| Formula | Space group | Method | Result | experiment |
|---|---|---|---|---|
| C14 NbFe<sub>2</sub> | - | revPBE | lattice parameter a 4.822 Å; unit-cell edge length c 7.961 Å | a = 4.83, c = 7.89 Å (C14) |
| P<sub>2</sub>Se<sub>5</sub> | No. 14 | vdW-DF2 | lattice parameter a 7.248 Å; unit cell dimension b 21.291 Å; unit-cell edge length c 6.121 Å; β 114.02 deg | - |
| Na<sub>2</sub>In<sub>2</sub>GeSe<sub>6</sub> | No. 9 | BLYP | lattice parameter a 13.208 Å; unit cell dimension b 8.548 Å; unit-cell edge length c 13.460 Å; β 108.67 deg | - |
| NiAs-type PtSn | No. 194 | B3LYP | lattice parameter a 4.201 Å; unit-cell edge length c 5.569 Å | a = 4.1, c = 5.432 Å (niggliite) |
| L12 Cu3Au | Pm-3m | HSE06 | lattice parameter a 3.771 Å | a = 3.74 Å (diffraction) |
| B2 RhGa | No. 221 | r2SCAN+D4 | lattice parameter a 2.992 Å | a = 3.01 Å (CsCl type) |
| fcc Ir | Fm-3m | r2SCAN+D3 | lattice parameter a 3.831 Å | a = 3.839 Å (293 K) |
| FeB-type ThSi | - | BEEF-vdW | lattice parameter a 7.980 Å; unit cell dimension b 4.115 Å; unit-cell edge length c 5.910 Å | a = 7.88, b = 4.15, c = 5.89 Å (diffraction, on the paper's own axes) |